Formula, Space group, Case, experiment, Functional, Remark, Heat of formation [eV per atom]
Al4PAs3, Cm, Cm order with 46% unlike pairs, -, DFT (PBE), -, -0.52
HgCdSeTe, Amm2, -, -, DFT (PBEsol), -, -0.20
LuO6Sc3, "R3, No. 146", -, -, DFT (PBEsol), doubtful: it includes the strain energy of another functional's geometry, -3.62
Ba2O9Sn3Sr, "Cmmm, No. 65", -, -, AM05, doubtful: it includes the strain energy of another functional's geometry, -2.14
Hf2NbO9Sr3, "P-3m1, No. 164", -, -, SevenNet-0 (machine-learned potential), -, -3.16
NbOSe, "Cmmm, No. 65", -, -, SevenNet-0 (machine-learned potential), -, -1.53
Si2SSe3, C2, -, -, DFT (PBEsol), -, -0.47
Sn2PbZrO6, Fm-3m, -, -, DFT (PBE), doubtful: it includes the strain energy of another functional's geometry, -1.47
CuPt, "Pmmn, No. 59", -, -, PET-OMat-S (machine-learned potential), -, -0.10
HfS6Sn2, -, nanosheet, -, DFT-LDA, -, -0.85
CNa2O7SiSn, "P21/m, No. 11", -, -, DFT (PBEsol), -, -2.05
magnesium metastannate (MgSnO3), "Pca21, No. 29", -, -, MACE-MPA-0 (machine-learned potential), -, -2.17
Rb3Sr, "Pm-3m, No. 221", -, -, MACE-MPA-0 (machine-learned potential), -, 0.12
TaVN2, P3m1, -, -, PET-MAD-S 1.6 (machine-learned potential), -, -1.00
Nb2Se5Te3W2, "P3m1, No. 156", -, -, DFT-LDA, doubtful: it includes the strain energy of another functional's geometry, -0.54
Hf3O8Ti, "P-4m2, No. 115", -, -, DFT (r2SCAN), doubtful: it includes the strain energy of another functional's geometry, -3.68
PbZnS2, R-3m, -, -, AM05, -, -0.50
Al3N7Sc4, "C2/m, No. 12", -, -, PET-OMat-S (machine-learned potential), -, -1.59
MgO4Zn3, "R-3m, No. 166", -, -, DFT (PBE), -, -1.62
anatase TiO2, I41/amd, -, "formation enthalpy = -939.7 kJ/mol (anatase, 298 K)", DFT (r2SCAN), -, -3.33
Zn6SnSe7, I4/mmm, -, -, PET-OMat-S (machine-learned potential), -, -0.38
CdZnTe2, R-3m, -, -, DFT (PBE), -, -0.21
Li2Si2O5, Ccc2, -, "formation enthalpy = -2560 kJ/mol (powder, 298.15 K, hydrofluoric acid solution calorimetry)", DFT (r2SCAN), doubtful: it includes the strain energy of another functional's geometry, -2.88
Sc2InGaAl2N6, P1, -, -, DFT (PBEsol), -, -1.06